Calculated properties

the Ni-Pt compound NiPt (No. 187) was studied in revPBE, where its magnetization M equals 0.54 μB/atom. As measured, Ni0.5Pt0.5 (alloy, Fm-3m) has a saturation moment per atom of 0.22 μB (average moment per atom).
Within PBEsol, ordered InP₀.₅Sb₀.₅ (No. 166) is found to have a formation energy of -0.02 eV per atom.
ordered Zr₀.₂₅Ti₀.₇₅Si (No. 6) (biaxially strained by +1.2% in the (100) plane) was studied in PET-MAD-S 1.6 (machine-learned potential), where its volume per atom equals 15.9 Å³/atom.
Within r2SCAN, lithium cadmium iron fluoride (LiCdFeF₆) (No. 163) is found to have a magnetization M of 0.00 μB/atom.
Ba₂NF (No. 164) was studied in PW91, where its me* equals 0.69 m₀.
NaMnF3 (Pm-3m) was studied in LDA+U, where its me* equals 0.54 m₀.
GeSiN₂O (No. 8) (-1.2% strain applied along the [001] axis) was studied in PBEsol, where its elastic strain energy equals 1.618 meV/atom and its σ_uniaxial (tensile > 0) equals -3.167 GPa.
Within PBE+D4, the Au-Ga compound AuGa₃ (No. 194) (remark: doubtful: it includes the strain energy of another functional's geometry) is found to have a formation energy of -0.03 eV per atom.